DFT results

HSE06 hybrid DFT predicts that NaMoTl2F6 [#225] has a calculated largest energy gap near the Fermi level of 2.734 eV, a calculated electronic gap between occupied and empty levels of 2.734 eV and a maximum atom-resolved spin moment of 1.988 Bohr magnetons. revPBE0 gives indium dibromide [#52] a calculated largest energy gap near the Fermi level of 3.896 eV and a calculated electronic gap between occupied and empty levels of 3.896 eV. vdW-DF-C09 gives a neutral missing Ag atom (VAg) (3-fold site) in Ag3PtF7 [#8] (supercell size: 33 atoms) a calculated largest energy gap near the Fermi level of 1.302 eV and a calculated electronic gap between occupied and empty levels of 0.000 eV. Experiment gives InP (P63mc) a band gap of 1.42 eV (nanostructure, 300 K, photoluminescence). HSE06 hybrid DFT gives Mo at the In position (MoIn) in WZ indium phosphide (1 in every 18 substituted) (remark: doubtful) a calculated largest energy gap near the Fermi level of 0.636 eV. As measured, undoped Zn2GeO4 (R-3) has a band gap of 4.9 eV (300 K). DFT (PBEsol) predicts that In substituting for Ge in Zn2GeO4 [I41/amd] (1 in 4) (remark: doubtful: the moment doesn't fit the electron count, so bands are partly filled on this k-mesh) has a calculated largest energy gap near the Fermi level of 1.038 eV and a calculated electronic gap between occupied and empty levels of 0.000 eV. MS-PBEl predicts that Bi at the Ge position (BiGe) in Na2GeHfSe4 [#10] (1 in every 4 substituted) has a calculated largest energy gap near the Fermi level of 0.758 eV and a calculated electronic gap between occupied and empty levels of 0.000 eV. HSE06 hybrid DFT predicts that Lu at the Zr position (LuZr) (site 2 of 2) in HfZr2SiC4 [#156] (doped with 12.5% lutetium) has a calculated largest energy gap near the Fermi level of 1.361 eV and a calculated electronic gap between occupied and empty levels of 0.000 eV. HSE06 hybrid DFT gives Mo at the As position (MoAs) in CoAsO4 [#74] (1 in every 4 substituted) a calculated largest energy gap near the Fermi level of 2.346 eV, a calculated electronic gap between occupied and empty levels of 2.346 eV, a total spin moment per cell of 1 Bohr magnetons and a maximum atom-resolved spin moment of 0.599 Bohr magnetons. PBE0-1/3 predicts that a neutral missing O atom (VO) in MgH6Cu3O6Cl2 [#164] (supercell size: 36 atoms) (remark: doubtful) has a calculated largest energy gap near the Fermi level of 3.167 eV. Measurements on MgSnN2 (alloy, Fm-3m) find a band gap of 2.3 eV. DFT (PBEsol) gives magnesium tin nitride [#33] a calculated largest energy gap near the Fermi level of 1.117 eV and a calculated electronic gap between occupied and empty levels of 1.117 eV. GW (G0W0@r²SCAN) gives spinel zinc gallate a calculated largest energy gap near the Fermi level of 4.650 eV and a calculated electronic gap between occupied and empty levels of 4.650 eV. HSE06 hybrid DFT gives a neutral Se antisite on the S site (SeS) (site 1 of 2) in Zn7S4Se3 [#146] (supercell size: 28 atoms) a calculated largest energy gap near the Fermi level of 2.780 eV and a calculated electronic gap between occupied and empty levels of 2.780 eV. Measurements on MgMoO4 (C2/m) find an optical gap of 4.97 eV (the energy at which the edge's Urbach tails converge, from 100 to 500 K, by optical absorption, on a single crystal). DD-RSH-CAM gives Bi at the Mo position (BiMo) (site 1 of 2) in beta-magnesium molybdate [#12] (1 in every 4 substituted) (remark: doubtful) a calculated largest energy gap near the Fermi level of 3.238 eV. MGGAC gives Te at the As position (TeAs) (next to 1 Ga and 3 In) in In2GaAlAs4 [#6] (1 in every 16 substituted) a calculated largest energy gap near the Fermi level of 1.335 eV and a calculated electronic gap between occupied and empty levels of 0.000 eV. DFT (PBEsol) gives As substituting for O (next to 2 Ge and 1 Si) in GeSiO4 [Cmmm] (1 in 32) (remark: doubtful) a calculated largest energy gap near the Fermi level of 0.636 eV. HSE06 hybrid DFT gives a neutral missing Cd atom (VCd) (next to 4 Se) in MgCd5S2Se4 [#146] (supercell size: 24 atoms) (remark: doubtful: the moment doesn't fit the electron count, so bands are partly filled on this k-mesh) a calculated largest energy gap near the Fermi level of 1.538 eV, a calculated electronic gap between occupied and empty levels of 0.000 eV, a total spin moment per cell of 1 Bohr magnetons and a maximum atom-resolved spin moment of 0.470 Bohr magnetons. r2SCAN meta-GGA predicts that a neutral native O interstitial (O(i)) in hafnium germanate [#15] (supercell size: 24 atoms) has a calculated largest energy gap near the Fermi level of 4.832 eV and a calculated electronic gap between occupied and empty levels of 4.832 eV. r²SCAN+D3(BJ) gives S at the Br position (SBr) (4-fold site) in Cs2Li3Br5 [#12] (1 in every 15 substituted) a calculated largest energy gap near the Fermi level of 3.001 eV and a calculated electronic gap between occupied and empty levels of 1.447 eV. PBEsol+D3(BJ) predicts that I at the Se position (ISe) (site 4 of 4) in InGa2TeSe2 [#1] (1 in every 12 substituted) has a calculated largest energy gap near the Fermi level of 0.476 eV and a calculated electronic gap between occupied and empty levels of 0.000 eV. r2SCAN meta-GGA gives K substituting for Sr (3-fold site) in Sr7H12Cl2 [P-6] (1 in 14) a calculated largest energy gap near the Fermi level of 4.423 eV and a calculated electronic gap between occupied and empty levels of 0.000 eV. Measurements on LaSe2 (P21/c) find a band gap of 1.06 eV (film, optical transmission). HSE06 hybrid DFT gives S at the Se position (SSe) (next to 1 Se) in lanthanum diselenide [#14] (1 in every 16 substituted) a calculated largest energy gap near the Fermi level of 0.902 eV and a calculated electronic gap between occupied and empty levels of 0.902 eV. r2SCAN meta-GGA predicts that Mg substituting for Ga (site 2 of 7) in Ga7AlN8 [P3m1] (3.57% Mg) has a calculated largest energy gap near the Fermi level of 2.475 eV and a calculated electronic gap between occupied and empty levels of 0.000 eV. sX-LDA gives a neutral missing Hf atom (VHf) in La2Hf3O9 [#197] (supercell size: 28 atoms) (remark: doubtful) a calculated largest energy gap near the Fermi level of 1.560 eV. Measurements on undoped Ba2ZrTiO6 (alloy, Pm-3m) find a band gap of 3.3 eV (diffuse reflectance). r²SCAN+rVV10 predicts that Sb at the Ti position (SbTi) in Ba2ZrTiO6 [#99] (1 in every 4 substituted) has a calculated largest energy gap near the Fermi level of 2.929 eV and a calculated electronic gap between occupied and empty levels of 0.000 eV. When TeO2 (P41212) is measured, the optical gap is 3.69 eV (from a Tauc plot for an indirect gap, at room temperature, by diffuse reflectance, on a powder). vdW-DF3-opt2 gives Y at the Te position (YTe) in paratellurite (tellurium dioxide) (1 in every 8 substituted) a calculated largest energy gap near the Fermi level of 2.893 eV and a calculated electronic gap between occupied and empty levels of 0.000 eV. HSE06 hybrid DFT gives ReGe5N6O3 [#1] (far configuration) a calculated largest energy gap near the Fermi level of 1.918 eV, a calculated electronic gap between occupied and empty levels of 1.590 eV, a total spin moment per cell of 2 Bohr magnetons, a maximum atom-resolved spin moment of 0.457 Bohr magnetons and a defect pairing energy (negative when pairing is favourable) of -0.068 eV. r2SCAN meta-GGA predicts that a neutral missing O atom (VO) (next to 1 Hf, 1 Ti and 1 Zr) in HfZr2TiO8 [#12] (supercell size: 36 atoms) has a calculated largest energy gap near the Fermi level of 2.748 eV and a calculated electronic gap between occupied and empty levels of 0.291 eV. When undoped YTaO4 (C2/c) is measured, the band gap is 5.0 eV (transmittance). r2SCAN meta-GGA predicts that Al substituting for Ta in M-YTaO4 [C2/c] (1 in 4) has a calculated largest energy gap near the Fermi level of 3.805 eV and a calculated electronic gap between occupied and empty levels of 0.696 eV. Measurements on undoped Cu2ZnGeS4 (I-4) find a band gap of 2.25 eV (single crystal, spectroscopic ellipsometry at room temperature). vdW-DF2 predicts that As substituting for Ge in kesterite Cu2ZnGeS4 [I-4] (1 in 4) has a calculated largest energy gap near the Fermi level of 0.290 eV and a calculated electronic gap between occupied and empty levels of 0.000 eV. HSE06 hybrid DFT predicts that Br at the Te position (BrTe) (site 1 of 2) in Cd2Hg2SeTe3 [#25] (1 in every 12 substituted) has a calculated largest energy gap near the Fermi level of 0.523 eV and a calculated electronic gap between occupied and empty levels of 0.000 eV. GW (G0W0@r²SCAN) predicts that Mg4CdZnO6 [#12] has a calculated largest energy gap near the Fermi level of 4.591 eV and a calculated electronic gap between occupied and empty levels of 4.591 eV. DFT (PBEsol) gives Ca at the Na position (CaNa) (7-fold site) in Na2PdS2 [#36] (1 in every 12 substituted) a calculated largest energy gap near the Fermi level of 0.892 eV and a calculated electronic gap between occupied and empty levels of 0.000 eV.